At the r2SCAN level, NaSr2RuO6 [P21/c] shows a lattice parameter along the a axis of 5.648 Å, a length of lattice vector b of 5.852 Å and a c lattice constant of 9.815 Å.
At the HSE06 level, the (11-20) surface plane of IrPd$_{5}$ [P-6m2] (8.2 Å film) shows an electron work function of 4.90 eV.
At the BEEF-vdW level, the (001) surface of TaSi [P213] (5.0 Å film) shows a D(E) averaged from about 0.2 eV below to about 0.2 eV above E$_{F}$ of 0.658 states/eV per atom.
According to PET-OMat-S (machine-learned potential), ZnIn2Se2S2 [Cmm2] has an isotropic aggregate V$_{S}$ of 2.086 km s⁻¹ and a Debye temperature from elastic constants of 231.8 K.
At the HSE06 level, the (100) surface plane of CaAl$_{2}$Te$_{4}$ [I422] (12.0 Å film) shows a calculated E$_{g}$^dir of 2.518 eV.
According to MACE-MPA-0 (machine-learned potential), a neutral O interstitial (O$_{i}$) in LaThPt$_{4}$Si$_{4}$ [C2/m] (30-atom cell, from the pure elements) (remark: doubtful) has a formation energy E$_{f}$ of -3.02 eV.
According to PBEsol, InSnBr$_{3}$ [R-3] has a mean atomic volume of 36.8 Å³/atom.
At the LDA level, the (100) surface plane of LaIrSbO [P4/nmm] (10.5 Å film) shows a D(E) averaged from about 0.2 eV below to about 0.2 eV above E$_{F}$ of 0.308 states/eV per atom.
According to PBEsol, a neutral As vacancy in La2PdAs [Cmcm] (32-atom cell, from the pure elements) has a formation energy E$_{f}$ of 3.54 eV.
At the HSE06 level, Ni5Ag3 [Cmmm] (remark: doubtful: the run may have ended in a false, metastable or unconverged electronic or spin state) shows a total magnetic moment per atom of 0.49 μ_B/atom.
At the PBEsol level, Mn$_{3}$FePt$_{2}$Ni$_{6}$ [Pmm2] shows a D(E) averaged from about 0.4 eV below to about 0.4 eV above E$_{F}$ of 1.057 states/eV per atom, a spin polarisation in the vicinity of the Fermi level of 14.10 % and a largest atomic spin magnetic moment of 3.305 μB.
According to PBEsol, the (110) surface plane of Al$_{2}$GeSe [I-42d] (6.1 Å film) has a surface formation energy of 0.71 J m⁻².
According to PBEsol, the (100) surface of CaAg2Ga [Pnma] (3.9 Å film) (remark: doubtful) has a D(E) averaged from about 0.2 eV below to about 0.2 eV above E$_{F}$ of 0.533 states/eV per atom.
According to HSE06, CaTlSCl [R3m] has an electron effective mass m* of 1.02 m₀.
At the PBEsol level, a Pd dopant on a Nb site (PdNb) in Nb$_{3}$Se$_{4}$ [P6$_{3}$/m] (1 in 12) shows a D(E) averaged from about 0.4 eV below to about 0.4 eV above E$_{F}$ of 0.407 states/eV per atom.
At the SCAN+rVV10 level, the (100) surface plane of Mo$_{2}$CoNi [I4/mmm] (3.7 Å film) (remark: doubtful) shows a D(E) averaged from about 0.2 eV below to about 0.2 eV above E$_{F}$ of 0.967 states/eV per atom.
According to r2SCAN, a (10-10) film of Hf6ZnSn2 (about 13 Å thick (on the ordered crystal's own axes), with Pb for the outermost Sn) (remark: doubtful: the average over energy may be far from the value at the Fermi level itself, and can even change the other way) has a D(E) averaged from about 0.2 eV below to about 0.2 eV above E$_{F}$ of 0.927 states/eV per atom.
At the HSEsol level, VMoRu [P4/nmm] shows a calculated band gap E$_{g}$ of 0.00 eV.
In experiments on undoped RbIO3 (R3m), the optical gap is 4.0 eV (at an unstated temperature). At the DD-r2SCANH level, a P dopant on an O site (PO) (2-fold site) in rubidium iodate [Pmn2$_{1}$] (1 in 24) (remark: doubtful) shows a calculated widest gap in the density of states around E$_{F}$ of 3.166 eV.
According to r2SCAN+SOC, Zr3Ir2AuAl3 [P-62m] (remark: doubtful: it includes the strain energy of another functional's geometry) has a formation energy per atom of -0.91 eV per atom.
According to r2SCAN, a neutral H interstitial (H$_{i}$) in La$_{4}$SnAsS$_{2}$ [P2/m] (32-atom cell, from the pure elements) has a formation energy E$_{f}$ of -0.22 eV.
At the HSE06 level, the neutral Mo vacancy (VMo) in Ta$_{2}$Mo [P-3m1] (36-atom cell) shows a D(E) averaged from about 0.4 eV below to about 0.4 eV above E$_{F}$ of 0.866 states/eV per atom.
At the PET-OMat-S (machine-learned potential) level, CoAl$_{6}$Si$_{2}$ [P-62m] shows a formation energy per atom of -0.14 eV per atom.
According to PBEsol, the (010) surface of La2RhSn4 [Amm2] (6.9 Å film) has a calculated band gap E$_{g}$ of 0.00 eV.
At the LDA level, Cd$_{4}$Zn$_{2}$S$_{5}$Te [P3m1] shows a calculated HOMO-LUMO energy gap ΔE$_{HL}$ of 0.145 eV.
At the PET-OMat-S (machine-learned potential) level, a neutral Mg antisite on the Cu site (MgCu) (site 3 of 3) in Mg$_{4}$IrCu$_{3}$ [P4/mmm] (32-atom cell, from the pure elements) shows a formation energy E$_{f}$ of 0.74 eV.
At the optB88-vdW level, a Ge dopant on a Ga site (GeGa) in Ta$_{2}$GaC MAX phase [P6$_{3}$/mmc] (1 in 8) (remark: doubtful: it includes the strain energy of another functional's geometry) shows a ΔE$_{sub}$ of 0.34 eV.
According to HSE06, a neutral Pt antisite on the Ga site (PtGa) in Mg$_{4}$Pt$_{2}$GaSi [P-6m2] (32-atom cell, from the pure elements) (remark: doubtful: it includes the strain energy of another functional's geometry) has a formation energy E$_{f}$ of 1.08 eV.
According to PBEsol, the (010) surface plane of Ag$_{5}$Cu [Amm2] (4.2 Å film) has a D(E) averaged from about 0.2 eV below to about 0.2 eV above E$_{F}$ of 0.287 states/eV per atom.
At the AM05 level, HfTa$_{2}$TiSi$_{2}$ [Pmc2$_{1}$] shows a mean atomic volume of 16.1 Å³/atom.
According to rev-vdW-DF2, YScB$_{4}$ [P6/mmm] has a D(E) averaged from about 0.4 eV below to about 0.4 eV above E$_{F}$ of 0.320 states/eV per atom.
According to PBEsol, Gd substituting for Ti in rock-salt TiN [Fm-3m] (1 in 16) has a ΔE$_{sub}$ of 2.02 eV.